Task: estimate the PBE result for cubic ZnAg2Mg (Fm-3m, cubic).
Answer: V/N 17.1 Å³/atom
As measured, it has a volume of 16.78 Å³/atom (diffraction).

Task: estimate the r²SCAN result for monoclinic TcO(SeO3)·H2O (P21, monoclinic).
Answer: maximum magnetic moment on an individual atom 1.20 μB, saturation magnetic polarisation J_s 0.00 T and ferromagnetic stabilization energy relative to the lowest competing magnetic order -343 meV per magnetic atom

Task: estimate the r²SCAN result for tetragonal PdSrF4 (I4/mcm, tetragonal).
Answer: ΔE for F2 release 4.30 eV per molecule and first-step weight loss due to F2 release 14.1 %

Q: What does PBE give for tetragonal scheelite bismuth orthovanadate?
A: The heat of formation is -1.96 eV/atom.

Q: What does r2SCAN+rVV10 give for monoclinic TcVBr2Cl4 (C2, monoclinic)?
A: The maximum magnetic moment on an individual atom is 2.05 μB, the saturation magnetic polarisation J_s is 0.00 T and the ferromagnetic stabilization energy relative to the lowest competing magnetic order is -127 meV per magnetic atom.

Task: estimate the r²SCAN result for RaMnBiSb (I4/mmm).
Answer: heat of formation -0.71 eV/atom

Task: estimate the r2SCAN+U result for tetragonal CePO4 (cerium orthophosphate) (I-42m, tetragonal).
Answer: heat of formation -3.32 eV/atom
In the lab, CePO4 (P21/c) shows a formation enthalpy of -1964 kJ/mol, or -3.392 eV/atom (powder, 298 K, oxide melt solution calorimetry).

Q: What does r²SCAN give for orthorhombic GaSc (Cmcm, orthorhombic)?
A: The heat of formation is -0.68 eV/atom.

Task: estimate the diffusion Monte Carlo on cohesion (with LDA's fixed nodes) result for tetragonal Cs2SbBr5 (I4mm, tetragonal).
Answer: DMC cohesive energy 2.80 eV/atom

Q: What does r²SCAN give for orthorhombic VFeCaO5 (Pbam, orthorhombic)?
A: The V/N is 11.5 Å³/atom.

Q: What does r2SCAN+rVV10 give for triclinic GaTeF7 (P1, triclinic)?
A: The magnetization M is 0.00 μB per atom.

Q: What does r2SCAN+U give for monoclinic NiPb2PoO6 (C2/m, monoclinic)?
A: The heat of formation is -1.08 eV/atom.

Task: estimate the optB86b-vdW result for monoclinic SbTeI (antimony telluride iodide) (C2/m, monoclinic).
Answer: V/N 35.3 Å³/atom
As measured, SbTeI (C2/m) has a volume of 34.63 Å³/atom (diffraction).

Q: What does r2SCAN+rVV10 give for tetragonal BeNa2P2 (P-421m, tetragonal)?
A: The magnetization M is 0.00 μB per atom.

Q: What does r2SCAN+rVV10 give for orthorhombic AuRbS (Pnma, orthorhombic)?
A: The incompressibility is 12 GPa.

Q: What does the RPA on formation and cohesion (on PBEsol's orbitals) give for cubic ZrAl2 (zirconium dialuminide) (Fd-3m, cubic)?
A: The RPA cohesive energy is 4.69 eV/atom.

Task: estimate the PBE result for orthorhombic BiRhPr (Pnma, orthorhombic).
Answer: heat of formation -0.70 eV/atom

Task: estimate the r²SCAN result for tetragonal NiCsO2 (I-42d, tetragonal).
Answer: maximum magnetic moment on an individual atom 1.62 μB, saturation magnetic polarisation J_s 0.00 T and ferromagnetic stabilization energy relative to the lowest competing magnetic order -309 meV per magnetic atom

Q: What does r²SCAN give for orthorhombic LuKP2S6 (Fdd2, orthorhombic)?
A: The computed band gap E_g is 3.41 eV.

Task: estimate the PBEsol+U+V (U and V by linear response) result for gamma-Fe2SiO4 (Fd-3m) (element: Fe).
Answer: PBEsol+U+V max. site moment 3.47 μB

Q: What does HSE06 give for Rb7Br9 (P2/m)?
A: The computed lowest direct bandgap is 3.43 eV.

Task: estimate the PBE against the same mixture result for tetragonal CaSe·2H2O (P4mm, tetragonal) (compare: mixture).
Answer: E(compound) − E(competing-phase mixture) in DFT-PBE 62 meV/atom

Task: estimate the r²SCAN result for NaVTeO6 (P3).
Answer: computed derivative of the energy gap with respect to ln V -0.05 eV, hydrostatic pressure coefficient of E_g 1.2 meV per GPa and computed change in the minimum direct gap per unit volumetric strain -0.44 eV

Task: estimate the evGW0 from r2SCAN result for orthorhombic Be2B2O5 (Cmc21, orthorhombic).
Answer: evGW0 direct band gap 11.71 eV

Q: What does PBE give for face-centered cubic neodymium (no spin)?
A: The V/N is 35.5 Å³/atom.
In the lab, Nd (P63/mmc) shows a volume of 34.18 Å³/atom (diffraction).

Q: What does r2SCAN+U give for orthorhombic FeSb2O3F2 (Cmcm, orthorhombic)?
A: The computed lowest direct bandgap is 1.94 eV.

Task: estimate the HSE06 result for Zn(OH)2·H2O (P21).
Answer: computed lowest direct bandgap 4.85 eV

Q: What does r2SCAN+rVV10 give for tetragonal VN4Br2 (I4/mmm, tetragonal)?
A: The density ρ is 3.45 g/cc, the energy above the convex hull of competing phases is 98 meV/atom and the energy of cohesion is 4.38 eV/atom.

Task: estimate the r²SCAN result for orthorhombic TiCsF4 (Imma, orthorhombic).
Answer: heat of formation -3.47 eV/atom

Task: estimate the r²SCAN result for monoclinic Be2PN3 (Cc, monoclinic).
Answer: computed lowest direct bandgap 4.23 eV

Q: What does r²SCAN give for tetragonal InKRb2F6 (P42/mmc, tetragonal)?
A: The heat of formation is -2.90 eV/atom.

Task: estimate the r²SCAN result for TaFe3B2 (P6/mmm) (no spin).
Answer: density ρ 10.48 g/cc, energy of cohesion 5.85 eV/atom and N(E_F) 0.91 per eV per atom